Simulation summary

formula & space group & system & method & result & observed \\
\hline
TlCu7In8S16 & I-4 & - & r2SCANh & volumetric mass density 4.86 g/cm3; ΔE vs. competing phases 56 meV/atom & - \\
MgZnNiTi$_{3}$O$_{9}$ & P3 & (0001) surface & r2SCAN+U & cation-site H$_{2}$O adsorption energy -0.83 eV; cation-site CO adsorption energy -0.44 eV; cation-site adsorption energy of CO relative to that of H$_{2}$O 0.39 eV & - \\
hexagonal magnesium boron nitride & - & - & PBE0 & volume per atom 12.4 A^3/atom & volume 12.46 Å³/atom (diffraction) \\
tetragonal calcium titanate & I4/mcm & (100) surface & r²SCAN & r2SCAN-calculated energy of nondissociative adsorption of H$_{2}$ -0.13 eV & - \\
AgBSe$_{2}$ & I$\bar{4}$2d & - & r2SCANh & volume per atom 19.0 A^3/atom & - \\
Zr$_{2}$Ga$_{3}$ & Fdd2 & (100) surface & r2SCAN+rVV10 & WF 3.92 eV & - \\
LuGa8V7O24 & P-3m1 & - & r2SCAN+U & volume per atom 10.5 A^3/atom & - \\
Na$_{2}$PdS$_{2}$ & Cmc2$_{1}$ & - & HSE06 & calculated VBM–CBM gap 2.04 eV & - \\
Zr$_{2}$V$_{3}$Si$_{4}$ & P2$_{1}$/c & face: (1 0 0) & r²SCAN & mean specific surface energy of the Wulff polyhedron 2.29 J/m2; dominant facet family's share of the equilibrium crystal shape (ECS) area 19 %; flatness of the equilibrium crystal shape 1.08; Wulff shape elongation 1.02; equilibrium crystal shape (ECS) sphericity Ψ 0.96; formation energy at a particle size of 5 nm -0.567 eV per atom & - \\
MoFe$_{2}$ Laves phase & P6$_{3}$/mmc & - & r²SCAN & Wulff shape elongation 1.01; flatness of the equilibrium crystal shape 1; dominant facet family's share of the equilibrium crystal shape (ECS) area 27 %; mean specific surface energy of the Wulff polyhedron 2.68 J/m2; formation energy at a particle size of 5 nm 0.409 eV per atom; equilibrium crystal shape (ECS) sphericity Ψ 0.98 & - \\
Ti$_{2}$AlB$_{2}$ & Cmmm & - & r²SCAN & Wulff shape elongation 1.05; flatness of the equilibrium crystal shape 1.34; dominant facet family's share of the equilibrium crystal shape (ECS) area 29 %; mean specific surface energy of the Wulff polyhedron 2.439 J/m2; formation energy at a particle size of 5 nm -0.602 eV per atom; equilibrium crystal shape (ECS) sphericity Ψ 0.94 & - \\
alpha-ThSi2-type lanthanum digermanide & - & (105) surface & RPBE & hydrogen adsorption energy calculated with the RPBE functional 0.141 eV; adsorption energy of CO calculated with the RPBE functional -0.40 eV; ΔE(*H) − ΔE(*CO) (GGA-RPBE) 0.54 eV & - \\
Cd5Te4Se & I-4 & - & r2SCAN+rVV10 & volume per atom 33.2 A^3/atom & - \\
AgGaGeSe$_{4}$ & I$\bar{4}$ & - & r2SCAN+rVV10 & volume per atom 24.8 A^3/atom & - \\
MgPd & P4/mmm & (101) surface & r²SCAN & WF 4.15 eV & - \\
Zn$_{2}$GaO$_{2}$N & Cmc2$_{1}$ & (100) surface, against: water & r2SCAN+rVV10 & semilocal ionization energy 6.06 eV; electron affinity χ from a semilocal functional 4.66 eV & - \\
CuGeAsSe & Pca2$_{1}$ & - & r2SCANh & volume per atom 21.6 A^3/atom & - \\
BiCuTe$_{2}$ & P3m1 & neutral vacant tellurium site (VTe), tellurium-rich environment & r2SCAN+rVV10 & energy of formation 1.91 eV & - \\
LiVMoO$_{6}$ & Cm & (201) surface & band alignment in G0W0 (on r2SCAN's bands) & IP (G0W0, most stable surface) 9.53 eV; EA (G0W0) 4.93 eV & - \\
monoclinic SrIrO$_{3}$ & - & - & r²SCAN & Wulff shape elongation 1.26; flatness of the equilibrium crystal shape 1.053; dominant facet family's share of the equilibrium crystal shape (ECS) area 18 %; mean specific surface energy of the Wulff polyhedron 1.14 J/m2; formation energy at a particle size of 5 nm -1.695 eV per atom; equilibrium crystal shape (ECS) sphericity Ψ 0.95 & - \\
Sc$_{10}$Ge$_{3}$Te$_{3}$ & P$\bar{6}$2m & - & r²SCAN & elastic shear modulus 50 GPa; Young's modulus 125 GPa & - \\
TlI-type tin monosulfide & - & fluorine interstitial defect (F$_{i}$) & r2SCAN+rVV10, against HSE06's band edges & donor ionization energy 0.17 eV; acceptor level above the VBM 0.39 eV; depth of the defect's deepest level from the nearer band edge 0.17 eV & - \\
Ni$_{4}$Al & P4/mmm & - & r²SCAN & volumetric mass density 7.99 g/cm3; ΔE vs. competing phases 8 meV/atom; E$_{coh}$ per atom 4.77 eV per atom; density of states at the Fermi level 0.70 per eV per atom & - \\
LiPa$_{3}$O$_{8}$ & Pm$\bar{3}$m & - & r²SCAN & ΔH$_{f}$ -3.71 eV per atom & - \\